First-principles data

PET-OMat-S (machine-learned potential) run on monoclinic K2ThPbSeS3 in Pm (remark: without LO-TO splitting) finished: highest phonon wavenumber at q = 0 (without LO–TO splitting) = 266 cm-1
LC-ωPBE run on monoclinic Ba2LaNbO6 in C2/m, -1% uniaxial strain along [100] (remark: without LO-TO splitting) finished: highest phonon wavenumber at q = 0 (without LO–TO splitting) = 809 cm-1
DFT (PBEsol) run on cubic ordered Hf0.25Zr0.75Zn in Im-3m (remark: without LO-TO splitting) finished: highest phonon wavenumber at q = 0 (without LO–TO splitting) = 258 cm-1
MACE-MPA-0 (machine-learned potential) run on tetragonal Ti4RhAg in P4/mmm (remark: without LO-TO splitting) finished: highest phonon wavenumber at q = 0 (without LO–TO splitting) = 307 cm-1
r2SCAN+D3(BJ) run on monoclinic CsKAg2O4 in C2, -1% biaxial strain in the (001) plane (remark: without LO-TO splitting) finished: highest phonon wavenumber at q = 0 (without LO–TO splitting) = 598 cm-1
rev-vdW-DF2 run on tetragonal Ti2Pt in I4/mmm (remark: without LO-TO splitting) finished: highest phonon wavenumber at q = 0 (without LO–TO splitting) = 325 cm-1
rVV10 run on rhombohedral TaS2 (tantalum disulphide) in R-3m (remark: without LO-TO splitting) finished: highest phonon wavenumber at q = 0 (without LO–TO splitting) = 361 cm-1; vs measured: TaS2 (2H, P63/mmc): highest zone-centre phonon 404 cm⁻¹ (single crystal, 300 K, Raman spectroscopy)
DFT (PBEsol) run on Ru2Ge in P-62m (remark: without LO-TO splitting) finished: highest phonon wavenumber at q = 0 (without LO–TO splitting) = 331 cm-1
DFT (PBEsol) run on tetragonal SrPdRhGe2 in I-4m2 (remark: without LO-TO splitting) finished: highest phonon wavenumber at q = 0 (without LO–TO splitting) = 226 cm-1
MACE-MPA-0 (machine-learned potential) run on tetragonal Cu2SnGeTe4 in I-42m (remark: without LO-TO splitting) finished: highest phonon wavenumber at q = 0 (without LO–TO splitting) = 172 cm-1
DFT (PBEsol) run on tetragonal Sc3NiCu2 in P4/mmm (remark: without LO-TO splitting) finished: highest phonon wavenumber at q = 0 (without LO–TO splitting) = 248 cm-1
DFT-LDA run on Ge2TeSe4S2 in C2 (remark: without LO-TO splitting) finished: highest phonon wavenumber at q = 0 (without LO–TO splitting) = 315 cm-1
DFT (PBEsol) run on Hg3Se2Te in P3m1 (remark: without LO-TO splitting) finished: highest phonon wavenumber at q = 0 (without LO–TO splitting) = 171 cm-1
DFT (PBEsol) run on cubic Zn4SnSiO8 in F-43m (remark: without LO-TO splitting) finished: highest phonon wavenumber at q = 0 (without LO–TO splitting) = 749 cm-1
rev-vdW-DF2 run on CsNa2BN2 in I4/mmm (remark: without LO-TO splitting) finished: highest phonon wavenumber at q = 0 (without LO–TO splitting) = 1617 cm-1
DFT (PBEsol) run on black orthorhombic caesium lead triiodide (remark: without LO-TO splitting) finished: highest phonon wavenumber at q = 0 (without LO–TO splitting) = 116 cm-1
DFT (r2SCAN) run on tetragonal Ba2MnZn2P2O2 in I4/mmm, on the lattice of Ba2MnZn2As2O2 (remark: without LO-TO splitting) finished: highest phonon wavenumber at q = 0 (without LO–TO splitting) = 391 cm-1
DFT (PBEsol) run on tetragonal ordered Cs1.5Rb0.5Te in P-4m2, at 0.5 GPa (remark: without LO-TO splitting) finished: highest phonon wavenumber at q = 0 (without LO–TO splitting) = 87 cm-1
PET-OMat-S (machine-learned potential) run on cubic CoAl7 in Fm-3m, on the lattice of CoPd7 (remark: without LO-TO splitting) finished: highest phonon wavenumber at q = 0 (without LO–TO splitting) = 393 cm-1
hybrid DFT (HSE06) run on tetragonal LuAsTe in P4/nmm (remark: without LO-TO splitting) finished: highest phonon wavenumber at q = 0 (without LO–TO splitting) = 157 cm-1
DFT (PBEsol) run on orthorhombic NbRu7 in Fmm2 (remark: without LO-TO splitting) finished: highest phonon wavenumber at q = 0 (without LO–TO splitting) = 259 cm-1
SevenNet-l3i5 (machine-learned potential) run on tetragonal ordered ZnS0.5Se0.5 in I4_1/amd, at 2 GPa (remark: without LO-TO splitting) finished: highest phonon wavenumber at q = 0 (without LO–TO splitting) = 241 cm-1
SevenNet-l3i5 (machine-learned potential) run on rhombohedral PbGe2Si2 in R3m (remark: without LO-TO splitting) finished: highest phonon wavenumber at q = 0 (without LO–TO splitting) = 355 cm-1
DFT (PBEsol) run on orthorhombic SiC (carborundum) in Imm2 (remark: without LO-TO splitting) finished: highest phonon wavenumber at q = 0 (without LO–TO splitting) = 908 cm-1; vs measured: SiC (3-layer polytype, F-43m): highest zone-centre phonon 795 cm⁻¹ (Raman)